First-principles data

## Pd2PtTe6 [R-3]
PET-OMAD-S (machine-learned potential) results
bulk modulus: 77 GPa

## Cd3Cs2MgP4Rb2 [Fmm2]
DFT-PBEsol results
bulk modulus: 23 GPa

## Mg4SSeTe2 [Pmm2]
DFT-PBEsol results
bulk modulus: 43 GPa

## delta′-niobium nitride
PET-OMAD-S (machine-learned potential) results
bulk modulus: 294 GPa
experimental value: NbN (hexagonal epsilon, P63/mmc): bulk modulus = 373 GPa (ceramic, 300 K, ultrasonic measurements)

## ISbSr2 [R-3m]
PET-OMAD-S (machine-learned potential) results
bulk modulus: 21 GPa

## Sr2SnS3Se [Ama2]
DFT-PBEsol results
bulk modulus: 32 GPa

## InNi2Pt3 [P4/mmm]
DFT (r2SCAN) results
bulk modulus: 203 GPa

## IrMo4RuW2 [Pmmm]
PET-OMAD-S (machine-learned potential) results
bulk modulus: 285 GPa

## B6MoZr2 [P6/mmm]
SevenNet-0 (machine-learned potential) results
bulk modulus: 251 GPa

## Al2Ca2S5 [Ima2]
hybrid DFT (HSE06) results
bulk modulus: 67 GPa

## Cs3F4Tl [R3m]
PET-MAD-S 1.6 (machine-learned potential) results
bulk modulus: 22 GPa

## Al4SbBi3 [P-43m]
DFT-PBEsol results
bulk modulus: 45 GPa

## InGa4AlAs6 [P3m1]
DFT-PBEsol results
bulk modulus: 67 GPa

## CaGaAsO [P63mc]
DFT-PBEsol results
bulk modulus: 67 GPa

## AlSnTe3 [P-31m]
optPBE-vdW results
bulk modulus: 22 GPa

## Pt [Fm-3m]
DFT (r2SCAN) results
bulk modulus: 274 GPa
experimental value: bulk modulus = 278.3 GPa (300 K)

## Ba3Mg2Zn [P4/mmm]
hybrid DFT (HSE06) results
bulk modulus: 17 GPa

## MgPbS3SeSn2 [Pm]
PET-OMAD-S (machine-learned potential) results
bulk modulus: 39 GPa

## GeTaTi [I4/mmm]
PET-OMat-S (machine-learned potential) results
bulk modulus: 142 GPa

## CZnZr2 [P6_3/mmc]
SevenNet-0 (machine-learned potential) results
bulk modulus: 112 GPa

## LiAlSiSe4 [I-4]
HSE12 results
bulk modulus: 30 GPa

## LiAlS2 [P-4m2]
PET-MAD-S 1.6+D3(BJ) (machine-learned potential) results
bulk modulus: 53 GPa

## BaY2O4 [Fd-3m]
MACE-MPA-0 (machine-learned potential) results
bulk modulus: 101 GPa

## Sb4O7 [P-1]
hybrid DFT (HSE06) results
bulk modulus: 45 GPa

## CdNTi2 [Cmcm]
PET-OMat-S (machine-learned potential) results
bulk modulus: 120 GPa

## CoGa2LaZn [I-4m2]
DFT-PBEsol results
bulk modulus: 94 GPa

## AlGaInSb3 [C222_1]
DFT-PBEsol results
bulk modulus: 49 GPa

## AuBa2P [Fm-3m]
DFT (r2SCAN) results
bulk modulus: 42 GPa

## Sr2SnSiGe [Pm]
PET-MAD-S 1.6 (machine-learned potential) results
bulk modulus: 37 GPa

## AsMgPSi [I2_12_12_1]
PET-OMAD-S (machine-learned potential) results
bulk modulus: 66 GPa

## Sn3Ge3S3TeSe2 [Cm]
DFT-PBEsol results
bulk modulus: 46 GPa

## ordered ZrSe1.5Te0.5 [P3m1]
rev-vdW-DF2 results
bulk modulus: 32 GPa